First-principles data

Ca₂SbCl [P3m1, no. 156], (11-20) facet, 6.9 Å thin film by DFT-PBE → valence band maximum below the vacuum level 3.8 eV
CoMnF₄ [Cmm2, no. 35], neutral point defect Mn_Co, 24 atoms per supercell by AM05 → computed largest energy gap near the Fermi level 0.818 eV, computed HOMO-LUMO energy gap ΔE_HL 0.085 eV
SnGeSeTe [R3m, no. 160], (11-20) facet, 8.3 Å thin film by r2SCAN+rVV10 → E_vac − E_CBM 4.1 eV
In₂BiSbTe₆ [Cm, no. 8] by rev-vdW-DF2 (remark: doubtful: it includes the strain energy of another functional's geometry) → formation energy per atom -0.2 eV per atom
Au3Cu3Sn5Bi [P3m1], Ag substituting for Au (site 2 of 3), 16.7% Ag by DFT-r2SCAN → average DOS within approximately ±0.4 eV of the Fermi level 0.356 states/eV per atom
Ge₂N₂O [Cm, no. 8], neutral point defect V_Ge, 30-atom supercell, referenced to the pure elements by revPBE+D3(BJ) (remark: doubtful: it includes the strain energy of another functional's geometry) → formation energy E_f 8.9 eV
zincblende aluminium nitride by r2SCAN+rVV10 → average volume per atom 10 Å³/atom; vs experiment: AlN (P63mc): volume = 10.43 Å³/atom (diffraction)
TiLaLiO₄ [P4/nmm, no. 129], (100) facet, 5.6 Å thin film by PBEsol+U → E_vac − E_CBM 2.2 eV
rutile stannic oxide [P4₂/mnm, no. 136], point defect Si_Sn, 1 out of 8 by DFT-PBE (remark: doubtful: it includes the strain energy of another functional's geometry) → substitutional energy -2.3 eV
Au₂Mn [I4/mmm, no. 139], (001) facet, 12.9 Å thin film by DFT-PBEsol → net magnetization 1.4 μB/atom
TiHfN₂Br₂ [Pmm2, no. 25] by PBE+D3(BJ) → length of lattice vector a 3.456 angstrom, unit-cell parameter b 4.018 angstrom, c-axis lattice parameter 8.448 angstrom, mass per unit volume 5.862 g/cm^3, mean nearest-neighbour distance 2.253 angstrom, mean separation ⟨d⟩ between titanium and its 4 closest neighbors 2.037 angstrom
ordered Sn₀.₅Ge₀.₅ [P3m1, no. 156] by PET-OMAD-S (machine-learned potential) → average volume per atom 29 Å³/atom
Sc3InAlN5 [Cm], Ti substituting for Sc (site 1 of 3), 1 in 9 by DFT-r2SCAN → computed largest energy gap near the Fermi level 1.376 eV, computed HOMO-LUMO energy gap ΔE_HL 0.000 eV
Al₃NbTi₂ [P-3m1, no. 164], (10-10) facet, 11.7 Å thin film by DFT-PBE → average DOS within approximately ±0.2 eV of the Fermi level 0.829 states/eV per atom
Al₄GaAs₄Sb [Cm, no. 8], point defect Te_As (site 4 of 4), 1 out of 12 by DFT-PBE → substitutional energy 1.0 eV
Zn₂ScTe₃H [P-6m2, no. 187], (11-20) facet, 3.9 Å thin film by DFT-PBEsol → slab thickness between the outermost nuclei 2.867 angstrom, shortest interatomic distance d_min 2.002 angstrom
Al₄Cu₁₅ [P4/mmm, no. 123], point defect Li_Cu (site 5 of 6), Li doping level: 3.33% by DFT-PBE → average DOS within approximately ±0.4 eV of the Fermi level 0.314 states/eV per atom
ordered Ta₀.₅Nb₀.₅N [Pmc2₁, no. 26] by DFT-PBE → bulk modulus 211 GPa
SnSiGeO₆ [P1, no. 1], neutral point defect V_O (site 5 of 6), 27-atom supercell, referenced to the pure elements by WC (remark: doubtful: it includes the strain energy of another functional's geometry) → formation energy E_f 2.3 eV
1T-TiSe2 [P-3m1] by PBE+D3(BJ) → average volume per atom 21 Å³/atom; vs experiment: volume = 21.80 Å³/atom (diffraction)
AgCuCl₂ [P-4m2, no. 115] by GFN1-xTB (tight binding) (remark: doubtful: the cell and its end members may not have kept one structure) → mixing energy relative to CuCl and AgCl in the F-43m structure -11.08 meV per atom
CaLiSb [P4/nmm, no. 129], point defect Sn_Sb, 1 in every 8, with +1% equibiaxial strain parallel to (001) in the ordered crystal's frame by PET-OMat-S+D3(BJ) (machine-learned potential) → substitutional energy 1.3 eV
Mg3ZnCd2Te6 [P31m] by DFT-r2SCAN → hole effective mass (harmonic mean over directions) 0.345 m0, mixing energy relative to MgZnTe₂ and MgCdTe₂ in the P3m1 structure -3.684 meV per atom
In [Im-3m], (110) surface, 10.8 Å film by DFT-PBE → E_surf 0.3 J/m2; vs experiment: In (phase not stated): mean surface energy = 0.674 J/m² (high temperature, printed temperature unit doubtful)